dolomite CaMgC2O6 in R-3, rhombohedral was studied in RPBE, where its atomic volume equals 11.5 Å3/atom. In experiments on it, the volume is 10.71 Å³/atom (diffraction). TaMo2 in P-3m1, trigonal was studied in r2SCAN, where its atomic volume equals 16.3 Å3/atom. Within PBEsol, KNaTe in P4/nmm is found to have an atomic volume of 34.2 Å3/atom. Experiment gives KNaTe (Pnma) a volume of 33.78 Å³/atom (diffraction). Within PBE, CsCl-type ruthenium monosilicide is found to have an atomic volume of 12.7 Å3/atom.